Simulation summary

Task: estimate the PBEsol result for Y2ZrZn (space group P4mm, tetragonal) (at the lattice parameters of Sc2ZrZn).
Answer: resistivity ρ at 300 K 68 μΩ·cm

Q: What does PET-OMat-S+D3(BJ) (machine-learned potential) give for AcRhH6 (space group R-3m, rhombohedral)?
A: The elastic stiffness coefficient c44 is 38.37 GPa, the polycrystalline shear wave velocity is 2.369 km/s and the elastic Debye temperature θ_D is 371.1 K.

Q: What does HISS give for BaPtTe (space group I41md) (remark: doubtful)?
A: The calculated energy gap is 0.4 eV.

Q: What does SevenNet-0 (machine-learned potential) give for BaPdPO6 (space group P312)?
A: The G_Hill is 35.62 GPa, the Hill-averaged Young's modulus is 95.04 GPa, the elastic stiffness coefficient c11 is 181.4 GPa, the elastic stiffness coefficient c12 is 110.4 GPa, the elastic stiffness coefficient c13 is 51.62 GPa and the elastic stiffness coefficient c33 is 116.7 GPa.

Q: What does HSE03 give for Ni5SiAs (space group P4/mmm) (-1% uniaxial strain along [001])?
A: The electronic DOS in a window of about ±0.2 eV centered on the Fermi energy is 0.448 states/eV per atom, the strain energy is 0.401 meV/atom and the applied uniaxial stress (σ > 0 for tension) is -0.999 GPa.

Task: estimate the r2SCAN-L result for Cs2PdBr4 (space group I4/mmm, tetragonal).
Answer: ΔH_f -1.4 eV per atom

Q: What does PBEsol give for MgWS4 (space group P2/c, monoclinic) (-1.5% isotropic strain within the (100) plane)?
A: The frequency of the lowest Γ-point optical mode (negative values denote imaginary frequencies) is 46.44 1/cm.

Q: What does r²SCAN give for Mg3N2 (space group P63/mmc, hexagonal) (+3% isotropic strain within the (0001) plane)?
A: The strain energy is 18.95 meV/atom and the mean in-plane stress (negative in compression) is 7.763 GPa.

Task: estimate the r2SCAN+D3(BJ) result for AgInSnO4 (space group I-4, tetragonal) (remark: doubtful: it relaxed to a cell whose proportions differ from the given one's by over 8%).
Answer: frequency of the lowest Γ-point optical mode (negative values denote imaginary frequencies) 45.96 1/cm, average high-frequency dielectric constant 4.300 and n_avg (long-wavelength limit, mean over directions) 2.074

Task: estimate the BEEF-vdW result for Ti2Sn3S4Se6 (space group P3m1, trigonal).
Answer: calculated energy gap 0.0 eV

Q: What does sX-LDA give for K2Pt3Te4 (space group Fmmm, orthorhombic)?
A: The calculated energy gap is 1.0 eV.

Task: estimate the HSE06 result for Zr2AlN3 (space group Immm).
Answer: electronic DOS in a window of about ±0.2 eV centered on the Fermi energy 0.199 states/eV per atom

Task: estimate the PBEsol result for Hf2TaNbGe2 (space group Immm, orthorhombic) (remark: doubtful: it relaxed to a cell whose proportions differ from the given one's by over 8%).
Answer: volume per atom 18 Å^3/atom

Task: estimate the LDA result for InGeGaTe3 (space group Fmm2, orthorhombic).
Answer: electronic DOS in a window of about ±0.4 eV centered on the Fermi energy 0.379 states/eV per atom

Task: estimate the PBEsol result for CdHgZn2Se4 (space group P3m1, trigonal) (at the lattice parameters of CdHgZn2S4).
Answer: calculated minimum direct energy gap 0.409 eV

Q: What does PET-OMat-S (machine-learned potential) give for BiTe2 (space group C2/m, monoclinic) (remark: without LO-TO splitting)?
A: The highest phonon wavenumber at q = 0 (without LO–TO splitting) is 137 1/cm.

Q: What does LDA give for BaTe3 (space group Cmcm, orthorhombic)?
A: The G_Hill is 5.01 GPa, the Hill-averaged Young's modulus is 13.81 GPa, the polycrystalline Poisson's ratio ν (Hill average) is 0.378, the longitudinal sound speed in the polycrystalline material is 2.082 km/s, the polycrystalline shear wave velocity is 0.923 km/s and the elastic Debye temperature θ_D is 93.33 K.

Task: estimate the WC result for Zr2N2S (space group I4/mmm).
Answer: volume per atom 20 Å^3/atom
Experiment gives Zr2N2S (P-3m1) a volume of 14.43 Å³/atom (diffraction).

Q: What does r²SCAN give for In5N2PAs2 (space group R3m, rhombohedral) (+1.6% isotropic strain within the (0001) plane)?
A: The electronic DOS in a window of about ±0.2 eV centered on the Fermi energy is 0.076 states/eV per atom, the strain energy is 4.727 meV/atom and the mean in-plane stress (negative in compression) is 2.061 GPa.

Q: What does r²SCAN give for Cs3NbSe3Te (space group R3m, rhombohedral)?
A: The average electron effective mass is 1.17 m_0.

Task: estimate the LDA result for ScZrCu2 (space group P4mm, tetragonal).
Answer: volume per atom 16 Å^3/atom

Q: What does HSE06+D3(BJ) give for MgPbBr4 (space group P2/m, monoclinic)?
A: The volume per atom is 30 Å^3/atom.

Q: What does PBEsol+D3(BJ) give for C6H4ClNO2 (space group P1, triclinic) (under 3 GPa)?
A: The calculated minimum direct energy gap is 3.162 eV.

Q: What does PET-OMat-S (machine-learned potential) give for B5N4As (space group Imm2)?
A: The G_Hill is 272.1 GPa, the Hill-averaged Young's modulus is 616.9 GPa, the polycrystalline Poisson's ratio ν (Hill average) is 0.134, the empirical-model Hv is 41.08 GPa, the longitudinal sound speed in the polycrystalline material is 12.30 km/s and the polycrystalline shear wave velocity is 8.001 km/s.